{"formula": "tetragonal NbRuSr₂O₆", "sg": "I4/m, tetragonal", "case": "-4.5% biaxial strain in the (001) plane", "xc": "optB88-vdW", "N(E) within ~0.2 eV of E_F [states/eV per atom]": 0.317, "DOS spin polarization near E_F [%]": -73.93, "largest single-site spin moment (m_max) [μ_B]": 0.673}
{"formula": "inverse trirutile WCr₂O₆", "sg": "P4₂/mnm, tetragonal", "case": "spins ferromagnetic", "xc": "GGA-PBEsol", "average volume per atom [Å^3/atom]": 10.2, "experiment": "WCr2O6 (P42/mnm): volume 10.35 Å³/atom (diffraction)"}
{"formula": "HgZnSSe", "sg": "P3m1", "case": "-1% biaxial strain in the (11-20) plane", "xc": "GGA-PBEsol", "strain energy per atom [meV per atom]": 1.428, "half-trace of the in-plane stress tensor (compression negative) [GPa]": -0.907}
{"formula": "SnGe9", "sg": "Imm2", "xc": "GGA-PBE", "average volume per atom [Å^3/atom]": 25.1}